Simulation summary

| compound | symmetry | case | functional | remark | result | lab value |
|---|---|---|---|---|---|---|
| Au₂₃CuSi₄ | I4/mmm, no. 139 | - | rMS-RPBEl | - | density of states within about 0.4 eV of the Fermi level 0.314 states/eV per atom | - |
| Co₄GeSi | Pmn2₁, no. 31 | - | HSE | doubtful: it includes the strain energy of another functional's geometry | energy of mixing from Co2Si and Co2Ge in the Pnma structure 30.13 meV/atom | - |
| VCrPt6 | P4/mmm | Al substituting for Pt (next to 8 Pt and 4 V), 1 in 24 | r²SCAN | - | density of states within about 0.4 eV of the Fermi level 0.801 states/eV per atom; spin polarisation near the Fermi level 56.01 %; net spin moment of the cell 18.31 μB; largest spin moment on one atom 3.410 μB | - |
| SrNi2Ga2 | I4/mmm | - | LDA | doubtful: it includes the strain energy of another functional's geometry | formation energy -0.4 eV per atom | - |
| Ba3SrCu2As2O2 | Pm | - | AM05 | doubtful: it includes the strain energy of another functional's geometry | energy of mixing from Ba2CuAsO and Sr2CuAsO in the P21/m structure 14.56 meV/atom | - |
| LaTa6Sn6 | P6/mmm | neutral Ta vacancy, 26-atom cell | HISS | - | density of states within about 0.4 eV of the Fermi level 0.327 states/eV per atom | - |
| BaAg3Sb2 | C2/m | (110) surface, 13.2 Å film | r²SCAN | - | work function 3.5 eV | - |
| FeO₄V | Pnc2, no. 30 | - | r2SCAN+rVV10 | not the ground state | largest spin moment on one atom 3.993 μB | FeO4V (P-1): ordered moment = 4.51 μB (for Fe, the largest of three sites, along the ellipse's major axis, at 2 K, by neutron diffraction) |
| GaNOZn | Pmc2₁, no. 26 | - | LDA | - | calculated widest gap near the Fermi level 1.215 eV; calculated gap between filled and empty levels 1.215 eV | - |
| LaPdAs | P63/mmc | (11-20) surface, 8.7 Å film | HSE | doubtful: this k-mesh is coarse for a metal | ionization potential 3.6 eV | - |
| BaGa₂Pt₂Sr | P-3m1, no. 164 | - | PET-OMAD-S (machine-learned potential) | - | volume 25 Å³ per atom | - |
| AlBa₄H₄In₃Sn₄ | P3m1, no. 156 | - | r²SCAN | - | mean electron effective mass 0.29 electron masses | - |
| AgLaSeTe | R-3m, no. 166 | (11-20)-oriented surface, 7.1 Å film | r²SCAN | - | calculated band gap 1.6 eV | - |
| VPt4SSe9 | P3m1 | - | rVV10 | - | density of states within about 0.4 eV of the Fermi level 0.372 states/eV per atom; spin polarisation near the Fermi level 47.95 %; largest spin moment on one atom 1.523 μB | - |
| CHfNTi | Pmm2, no. 25 | Sn substituting for Ti (Sn_Ti) (next to 2 C and 4 N), 1 in 8 | r2SCAN+SOC | - | density of states within about 0.4 eV of the Fermi level 0.275 states/eV per atom | - |
| wolframite-type FeMoO₄ | - | (110)-oriented surface, 10.7 Å film | GGA-PBEsol | - | surface energy 1.2 J/m² | - |